Within optB86b-vdW, FePtNi (space group P3m1) (+1% biaxial strain in the (0001) plane) is found to have a volume of 13.0 Å³ per atom.

As1 O8 P1 V2 (space group I4̄, no. 82) was studied in DFT (PBEsol), where its net moment equals 0.33 μB per atom.

ordered Ge₀.₂₅Si₀.₇₅ (space group P3m1, no. 156) (+3% biaxial strain in the (0001) plane) was studied in HSE06@PBE, where its calculated smallest direct gap equals 0.636 eV.

Within r2SCAN meta-GGA, Be1 Ga2 O4 (space group P2₁/m, no. 11) (+1.2% biaxial strain in the (001) plane) is found to have an energy relative to the unstrained cell of 2.295 meV/atom and a mean in-plane stress, positive in tension of 2.712 GPa.

Within DFT (PBE), Ag3 Cu3 Sn2 (space group Amm2, no. 38) (-0.5% uniaxial strain along [010]) is found to have a lattice constant a of 4.512 Å, a lattice constant b of 11.74 Å, a lattice constant c of 10.37 Å, a density of 9.085 g/cm³, a mean distance to the nearest neighbour of 2.746 Å and a shortest distance from Sn to its first shell of neighbours of 2.761 Å.

A sheet of BiSbS3 was studied in PBE+D3(BJ), where its energy of formation equals -0.37 eV per atom.

Within PET-OMat-S (machine-learned potential), hafnium germanate (space group I4̄m2, no. 119) (on the lattice of HfTiO4) is found to have a bulk modulus of 151 GPa. Measurements on HfGeO4 (I41/a) find a bulk modulus of 242 GPa (high-pressure angle-dispersive powder X-ray diffraction).

Al3 O6 Y1 (space group C2/m, no. 12) (-1.5% biaxial strain in the (001) plane) was studied in DFT (PBE), where its volume equals 11.4 Å³ per atom.